Calculated properties

La1 Mg1 Ni2 Sb2 (space group #164), on the lattice of MgLaNi2As2 by DFT-LDA -> theoretical E_gap 0.00 eV
C4 Ta3 Zr1 (space group #12), -0.8% uniaxial strain along [100] by GGA-PBEsol -> density of states N(E) averaged over approximately E_F ± 0.2 eV 0.295 states/eV per atom, elastic strain energy 1.036 meV/atom, σ_uniaxial (tensile > 0) -3.652 GPa
Cd6 Mg1 S6 Se2 Zn1 (space group #42), +3.6% biaxial strain in the (010) plane, other dimensions held by GGA-PBEsol -> theoretical lowest direct bandgap 0.788 eV
Ir1 Ni1 Pd3 (space group #8) by MACE-MPA-0 (machine-learned potential) -> bulk elastic modulus 193 GPa
C2 Hf3 Nb1 Si2 (space group #156) by WC -> density of states N(E) averaged over approximately E_F ± 0.4 eV 0.406 states/eV per atom
Ge1 Se1 Sn1 Te1 (space group #160) by rVV10 -> formation energy per atom -0.27 eV per atom
chalcopyrite CuInTe2, +2% biaxial strain in the (001) plane, other dimensions held by GGA-PBEsol -> elastic strain energy 7.361 meV/atom, mean in-plane stress (negative in compression) 1.982 GPa
K2NiF4-type Sr2VO4, -0.5% biaxial strain in the (100) plane by MACE-MPA-0 (machine-learned potential) -> elastic strain energy 0.385 meV/atom, mean in-plane stress (negative in compression) -0.902 GPa
quaternary Heusler MnFeCoGa (space group F-43m) by GGA-PBEsol -> magnetization M 0.76 Bohr magnetons per atom; vs experiment: saturation moment per atom 0.8 μB (5 K, SQUID magnetometry)
C11H24Cl6Al2Te2 (space group P-1) by r2SCAN+rVV10 (remark: doubtful: it includes the strain energy of another functional's geometry) -> formation energy per atom -0.45 eV per atom
Bi4SSeTe4 (space group Cm) by optB88-vdW -> directional harmonic mean hole mass ⟨1/m_h*⟩⁻¹ 0.175 mₑ
Bi1 Ga1 O2 S1 (space group #99) by GGA-PBEsol -> θ_D from elastic constants 330.8 K